{"compound": "Bi₃AsSe₃", "space_group": "P2₁/m, No. 11", "method": "HSE06+SOC", "intrinsic Seebeck coefficient at 300 K with DOS scattering [μV K⁻¹]": -11}
{"compound": "Ba₃Sr₂Ti₅O₁₅", "space_group": "C2/m, No. 12", "system": "with r2SCAN cell and atomic positions", "method": "G0W0@HSE06", "calculated smallest direct gap [eV]": 3.71, "lab value": "Ba0.6Sr0.4TiO3 (alloy, Pm-3m): smallest direct gap 3.55 eV (film, optical transmission)"}
{"compound": "Cu2(OH)3Cl", "space_group": "P21/m", "system": "at 300 K", "method": "r²SCAN+rVV10", "specific-heat-weighted anharmonic phonon linewidth in percent of frequency": 2.2}
{"compound": "NiPd₈Cu₂", "space_group": "C2/m, No. 12", "method": "DFT (r2SCAN)", "mean Bader atomic volume of nickel [Å³]": 11.1, "mean Bader atomic volume of palladium [Å³]": 15.2, "mean Bader atomic volume of copper [Å³]": 11.2}
{"compound": "La2Ir2Au", "space_group": "Immm", "method": "DFT (r2SCAN)", "ηQ(La)": 0.58, "electric field gradient Vzz at Ir [×10²¹ V/m²]": 31.8, "ηQ(Ir)": 0.53}
{"compound": "CuOsF₆", "space_group": "P3̄1c, No. 163", "method": "r²SCAN+U", "magnitude of the Os quadrupole coupling constant [MHz]": 48.8, "highest nuclear quadrupole resonance frequency of osmium [MHz]": 24.4}
{"compound": "Li6Ir2Ge", "space_group": "R-3m", "system": "193Ir Mössbauer spectrum", "method": "DFT (r2SCAN)", "QS(Ir) [mm/s]": -2.84, "electric field gradient Vzz at Ir [×10²¹ V/m²]": -18.4, "ηQ(Ir)": 0.00}
{"compound": "Hf₂CoPt₉", "space_group": "P4/mmm, No. 123", "method": "DFT (r2SCAN)", "magnitude of the Co quadrupole coupling constant [MHz]": 30.1, "highest nuclear quadrupole resonance frequency of cobalt [MHz]": 6.27}
{"compound": "Ba2SrTeO6", "space_group": "R-3", "system": "V on Te's site, in the growth that favours it most", "method": "r²SCAN with HSE06 band edges", "remark": "further charges may be stable", "E_form (EF at midgap) [eV]": 1.08}
{"compound": "Ni₂AuAl", "space_group": "P4/mmm, No. 123", "system": "197Au Mössbauer resonance", "method": "DFT (r2SCAN)", "QS(Au) [mm/s]": 0.16, "electric field gradient Vzz at Au [×10²¹ V/m²]": 1.52, "ηQ(Au)": 0.00}
{"compound": "La₂Au₂Si₃", "space_group": "Cmcm, No. 63", "system": "197Au Mössbauer resonance", "method": "DFT (r2SCAN)", "QS(Au) [mm/s]": 1.24, "electric field gradient Vzz at Au [×10²¹ V/m²]": 10.2, "ηQ(Au)": 1}
{"compound": "Mo₂Rh₆Pt", "space_group": "Fmmm, No. 69", "method": "DFT (r2SCAN)", "electric field gradient Vzz at Pt [×10²¹ V/m²]": -2.95, "ηQ(Pt)": 0.79}